Calculations on SnSi3Ge4 (space group Amm2) (-2% biaxial strain in the (010) plane) with PET-OMAD-S (machine-learned potential) yield a volume of 22.3 Å³ per atom.

Calculations on LiFeF₃ (space group P2₁3) with GGA-PBEsol yield a volume of 10.7 Å³ per atom.

Calculations on Sr₂NiAsO₆ (space group Fm3̄m) with PBE+U yield a volume of 12.0 Å³ per atom.

Calculations on Al4TeSe2S (space group P3m1) with PET-MAD-S 1.6+D3(BJ) (machine-learned potential) yield a volume of 25.4 Å³ per atom.

With GGA-PBEsol, we obtain for Si₂CGe (space group Pm) a volume of 14.9 Å³ per atom.

Calculations on Ti₃GeO₈ (space group P4/mmm) with GGA-PBE yield a volume of 9.4 Å³ per atom.

With GGA-PBE, we obtain for Nb₅C₆ (space group P6₃/mcm) a volume of 12.0 Å³ per atom.

With SevenNet-0+D3(BJ) (machine-learned potential), we obtain for YBiGa₂O₆ (space group R3) a volume of 11.8 Å³ per atom.

With GFN1-xTB (tight binding), we obtain for wurtzite gallium(III) nitride (space group P6₃mc) ((0001) biaxial strain, ε = +1%) a volume of 13.2 Å³ per atom. Experiment gives unstrained GaN (P63mc) a volume of 11.52 Å³/atom (diffraction).

With SevenNet-0 (machine-learned potential), we obtain for FeB-type titanium monosilicide (space group Pnma) (-3.6% uniaxial deformation along [010]) a volume of 14.9 Å³ per atom.

Calculations on BaCaRu2O6 (space group Imm2) with AM05 yield a volume of 12.1 Å³ per atom.

Calculations on CuMn₂AsSe₄ (space group Cm) ((001) biaxial strain, ε = -1%) with GGA-PBEsol yield a volume of 22.3 Å³ per atom.